Calculated properties

KAu4In2 (space group I4/mcm) by r²SCAN → average volume per atom 23.0 Å³/atom; vs experiment: volume 22.45 Å³/atom (293 K, diffraction)
calcium iridium silicide CaIr3Si7 (space group No. 167) by r²SCAN → small-sphere absorption in water over the 400–700 nm range 6.9 μm²/μm³, small-sphere absorption in water over the 700–1350 nm range 4.1 μm²/μm³
Sr2Ca2IrO6 (space group C2) by r²SCAN → elastic stiffness constant C11 209 GPa, elastic stiffness constant C12 94.3 GPa, elastic stiffness constant C13 63.5 GPa, elastic stiffness constant C22 160 GPa, elastic stiffness constant C23 82.7 GPa, elastic stiffness constant C33 189 GPa
C6H4N2S4 (space group No. 14) by r²SCAN+rVV10 → C 2p orbital occupancy per atom 2.7, occupied C 2p band center relative to the valence band maximum -6.03 eV, H 1s orbital occupancy per atom 0.6, occupied H 1s band center relative to the valence band maximum -7.67 eV, N 2p orbital occupancy per atom 3.4, occupied N 2p band center relative to the valence band maximum -4.87 eV
silver titanium selenide Ag3TiSe4 (space group No. 215) by r²SCAN+rVV10 → unscreened intraband plasma energy 2.05 eV, energy of the lowest-lying plasmon 0.86 eV, transparency window width above the plasmon energy 0.35 eV, total solar absorptance of an opaque surface 77 %, fraction of daylight transmitted by a 10-nm-thick film 83 %, average interband ε₂ between 800 and 2500 nm 1.5
rubidium rhodium iridium antimonide RbRhIrSb2 (space group No. 119) by r²SCAN+rVV10 → Rb 4p orbital occupancy per atom 6.0, Rb 4p-band center vs. E_F (occupied states) -12.70 eV, Rh 4d orbital occupancy per atom 8.4, Rh 4d-band center vs. E_F (occupied states) -3.00 eV, Ir 5d orbital occupancy per atom 8.2, Ir 5d-band center vs. E_F (occupied states) -3.23 eV
C24H18N6 (space group P-1) by r²SCAN+rVV10 → avg. Bader vol. (C) 9.4 Å³, avg. Bader vol. (H) 6.4 Å³, avg. Bader vol. (N) 17.4 Å³
Y3Au2Al3 intermetallic (space group No. 189) by r²SCAN → average volume per atom 22.4 Å³/atom
copper nickel telluride Cu3Ni3Te8 (space group No. 166) by r²SCAN → copper 3d density of states at the Fermi energy per eV per copper atom 0.24, nickel 3d density of states at the Fermi energy per eV per nickel atom 0.66, tellurium 5s density of states at the Fermi energy per eV per tellurium atom 0.030, tellurium 5p density of states at the Fermi energy per eV per tellurium atom 0.66
TiNiFrOF5 (space group No. 74) by HSE → largest magnitude of the magnetisation integrated over one Ni-centred atomic sphere 1.76 Bohr magnetons
strontium calcium chloride SrCa2Cl6 (space group No. 162) by r²SCAN+rVV10 → electron mass m* in the basal (ab) plane 0.83 m0, electron effective mass along the c axis 1.3 m0
Rb3Ca2US6 (space group C2/m) by r²SCAN+rVV10 → opposite-spin valence band edge below the VBM 0.69 eV, CBM offset between the two spin channels 0.40 eV
ScAu4Zn3 (space group P4/mmm) by r²SCAN → energy width ΔE of the hyperbolic window 0.00 eV, average interband ε₂ between 800 and 2500 nm 37
CaSc2Au3 intermetallic (space group No. 123) by r²SCAN → enthalpy of formation -0.85 eV/atom
Ni2IrAu intermetallic (space group No. 123) by r²SCAN → ħω_p 4.79 eV, rms Fermi velocity ⟨v_F²⟩^(1/2) 3.57 ×10⁵ m/s, ρλ 8.55 ×10⁻¹⁶ Ω m², lowest plasma frequency ω_p 3.55 eV, plasma frequency along the direction where it is highest 5.31 eV, electrical resistivity times electron mean free path (ρ·λ) for transport along the best axis 6.84 ×10⁻¹⁶ Ω m²
V2O3F3 (space group No. 8) by r²SCAN+U+rVV10 → mean Bader charge on vanadium atoms 2.32 e, mean Bader charge on oxygen atoms -0.85 e, mean Bader charge on fluorine atoms -0.70 e
potassium nickel oxide K4NiO4 (space group No. 137) by r²SCAN+U → mean Bader charge on potassium atoms 0.82 e, mean Bader charge on nickel atoms 1.44 e, mean Bader charge on oxygen atoms -1.18 e
barium cerium cadmium sulfide Ba2CeCdS5 (space group No. 36) by r²SCAN+rVV10 → occupied Cd 4d band center relative to the valence band maximum -7.42 eV, S 3p orbital occupancy per atom 5.0, occupied S 3p band center relative to the valence band maximum -1.42 eV
Sr4GeI4 (space group No. 12) by r²SCAN+rVV10 shifted to the HSE06 gap → zero-frequency electronic refractive index 2.40, optical permittivity ε_opt 5.78, real part of the complex refractive index at 589 nm 2.75, birefringence in the long-wavelength limit 0.111, Δn(589 nm) 0.409, E_onset (direct absorption, α = 1/μm) 1.05 eV
thallium lead molybdenum oxide Tl2PbMo2O8 (space group No. 166) by r²SCAN → calculated direct band gap with SOC 3.19 eV
NaCrSeS (space group R3m) by r²SCAN → calculated smallest direct gap 1.68 eV
ScMgZn4 intermetallic (space group No. 216) by r²SCAN → average volume per atom 16.3 Å³/atom
SrCa4Pd intermetallic (space group No. 71) by r²SCAN → small-sphere absorption in water over the 400–700 nm range 69 μm²/μm³, small-sphere absorption in water over the 700–1350 nm range 5.4 μm²/μm³
Ni4Pt5 intermetallic (space group No. 139) by HSE → calculated band gap 0.00 eV
Cs2K2PuO6 (space group C2/m) by r²SCAN → splitting of the top two valence bands 0.00 eV
thallium scandium protactinium telluride Tl2ScPaTe4 (space group No. 10) by HSE → calculated band gap 0.00 eV
Hf3V2Ga3 (space group P63/mcm) by r²SCAN → Hf 5d orbital occupancy per atom 3.0, Hf 5d-band center vs. E_F (occupied states) -1.77 eV, V 3d orbital occupancy per atom 3.8, V 3d-band center vs. E_F (occupied states) -1.25 eV, Ga 4s orbital occupancy per atom 1.1, Ga 4s-band center vs. E_F (occupied states) -6.65 eV
zirconium nitride Zr2N (space group No. 136) by r²SCAN → incompressibility 184 GPa
cobalt palladium arsenide CoPd3As2 (space group No. 72) by r²SCAN → unsigned quadrupole coupling constant (QCC) of As 83.1 MHz, frequency of the uppermost As NQR line 42.9 MHz
GaCsHP3O10 (space group No. 5) by r²SCAN shifted to the HSE06 gap → zero-frequency electronic refractive index 1.56, optical permittivity ε_opt 2.42, real part of the complex refractive index at 589 nm 1.57, birefringence in the long-wavelength limit 0.026, Δn(589 nm) 0.027, Abbe number V_d 82
lanthanum yttrium copper telluride La2YCuTe5 (space group No. 36) by r²SCAN+rVV10 → electron DOS mass m_de 0.45 m0, effective density of states in the conduction band at room temperature 7.6e+18 cm⁻³, gap to the next-higher conduction band 0.36 eV, effective mass of a hole (m*_h) 0.47 m0, m*_DOS,h 0.54 m0, VB effective density of states at room temperature 1e+19 cm⁻³
BaRhZn2 intermetallic (space group No. 63) by r²SCAN → barium 5d density of states at the Fermi energy per eV per barium atom 0.95, rhodium 4d density of states at the Fermi energy per eV per rhodium atom 0.57, zinc 3d density of states at the Fermi energy per eV per zinc atom 0.014